{"formula": "Ba2PCl", "sg": "R-3m", "case": "+3% biaxial strain in the (10-10) plane, other dimensions held", "xc": "HSE06@PBE", "theoretical smallest direct gap [eV]": 1.950}
{"formula": "ordered Cd0.5Zn0.5Te", "sg": "P3m1", "case": "-3% biaxial strain in the (0001) plane", "xc": "DFT-HSE06", "theoretical smallest direct gap [eV]": 1.623}
{"formula": "BCl3", "sg": "P63/m", "xc": "r2SCAN+D3(BJ)", "theoretical smallest direct gap [eV]": 2.032}
{"formula": "TaVO5", "sg": "Pmc21", "xc": "B3LYP", "theoretical smallest direct gap [eV]": 3.374}
{"formula": "LuHf2TaO8", "sg": "I-4", "xc": "HSE06@PBE", "theoretical smallest direct gap [eV]": 5.982}
{"formula": "Mo3S4Te2", "case": "freestanding sheet", "xc": "GLLB-SC", "theoretical smallest direct gap [eV]": 2.211}
{"formula": "Li2TaNbO6", "sg": "R3", "xc": "revTPSS", "theoretical smallest direct gap [eV]": 3.597}
{"formula": "ordered Mg0.5Zn0.5O", "sg": "P3m1", "xc": "DFT-HSE06", "theoretical smallest direct gap [eV]": 3.359, "experiment": "Mg0.5Zn0.5O (alloy, P63mc): band gap = 4.5 eV (film)"}
{"formula": "Rb2ZrF6", "sg": "P-3m1", "xc": "DFT-r2SCAN", "theoretical smallest direct gap [eV]": 7.539}
{"formula": "MgCu2S2", "sg": "P-4m2", "xc": "DFT-HSE06", "theoretical smallest direct gap [eV]": 1.406}
{"formula": "Cd3SeTe2", "sg": "Imm2", "case": "+0.75% biaxial strain in the (001) plane", "xc": "DFT-PBE", "theoretical smallest direct gap [eV]": 0.412}
{"formula": "Na4H3F", "sg": "Pm-3m", "xc": "HSE06@PBE", "theoretical smallest direct gap [eV]": 5.910}
{"formula": "TiSiC2", "sg": "P63mc", "xc": "DFT-r2SCAN", "theoretical smallest direct gap [eV]": 1.291}
{"formula": "Rb2CuSbCl6", "sg": "Fm-3m", "xc": "HSEsol", "theoretical smallest direct gap [eV]": 2.912}
{"formula": "ordered Sb2Se1.5Te1.5", "sg": "Pm", "case": "-3% uniaxial strain along [100], other dimensions held", "xc": "PBEsol0", "theoretical smallest direct gap [eV]": 1.444}
{"formula": "YAl7N8", "sg": "P4/mmm", "case": "at 3 GPa", "xc": "HSE06@PBE", "remark": "doubtful: the step to a band edge, which was taken from another method's bands, may not hold here", "theoretical smallest direct gap [eV]": 1.623}